Simulation summary

CaCu3SiGe3O12 (space group R-3); PBEsol+SOC; net magnetic moment μ 0.15 μB per atom
tetragonal monostrontium ruthenate (space group I4/mcm), +1.2% (100) biaxial strain; PBEsol; net magnetic moment μ 0.34 μB per atom [experiment: unstrained SrRuO3 (orthorhombic perovskite, Pnma): saturation moment per atom 0.28 μB]
VZrS2Se2 (space group P-3m1), at 2 GPa; HSE06; net magnetic moment μ 0.17 μB per atom
MnSe4TeZn4 (space group I-4); PBEsol; net magnetic moment μ 0.50 μB per atom
Co4Ir2TaTi (space group Pmm2); r²SCAN (remark: doubtful); net magnetic moment μ 0.55 μB per atom
FeMnSe2 (space group P-4m2); rev-vdW-DF2+SOC; net magnetic moment μ 0.74 μB per atom
Co2GaMn (space group Pm-3m); PBEsol; net magnetic moment μ 1.01 μB per atom [experiment: Co2GaMn (L21 full Heusler (Cu2MnAl type), Fm-3m): saturation moment per atom 1.012 μB (magnetometry)]
CoNiSi2V2 (space group P-4m2), +0.5% (001) biaxial strain; mBEEF (remark: doubtful); net magnetic moment μ 0.17 μB per atom
Fe2NiRu6Sc3 (space group R-3m), constrained to the Sc3Fe2Co6Ni lattice; PBEsol; net magnetic moment μ 0.24 μB per atom
Mn3O6W (space group R-3), under uniaxial strain of -1% in the [11-20] direction; Hartree-Fock (remark: not the ground state); net magnetic moment μ 1.50 μB per atom
Fe2MnPd (space group Fm-3m), at 10 gigapascals; PBEsol (remark: doubtful); net magnetic moment μ 1.86 μB per atom
thortveitite-type dicobalt diphosphate, ↑↑↓; HSE06; net magnetic moment μ 0.18 μB per atom
BaMn2Si2 (space group I4/mmm); HSE12 (remark: doubtful: it relaxed to a cell whose proportions differ from the given one's by over 8%); net magnetic moment μ 0.00 μB per atom
CrPt4Cu3 (space group I4/mmm); BEEF-vdW; net magnetic moment μ 0.34 μB per atom
CrOPSi (space group Pmc2_1), collinear uudd ordering; AM05; net magnetic moment μ 0.00 μB per atom
Co2GaSc (space group Cmcm); HSE06; net magnetic moment μ 0.52 μB per atom [experiment: Co2GaSc (Fm-3m): saturation moment per atom 0.125 μB (at 4.2 or 5 K)]
Al2CPr2Ru2 (space group C2/m); r²SCAN; net magnetic moment μ 0.63 μB per atom
LaMn2NSi2 (space group Cmmm), under uniaxial strain of +1% in the [100] direction; TM; net magnetic moment μ 0.00 μB per atom
O8S2TlV (space group C2/m); PBEsol; net magnetic moment μ 0.17 μB per atom
GaLi2MnSe4 (space group P2/m), ferromagnetic (001) planes stacked antiferromagnetically; LDA; net magnetic moment μ 0.00 μB per atom
Tl2LiMnH6 (space group P-3m1); PBEsol; net magnetic moment μ 0.20 μB per atom
Co7Mo6 mu phase, under uniaxial strain of +1.6% in the [0001] direction; r²SCAN; net magnetic moment μ 0.91 μB per atom
Co2Cu6Ni3Pt5 (space group P1), P1 site ordering, fraction of unlike pairs = 59%; BEEF-vdW; net magnetic moment μ 0.37 μB per atom
C2Ga2MnV3 (space group P3m1); SCAN; net magnetic moment μ 0.34 μB per atom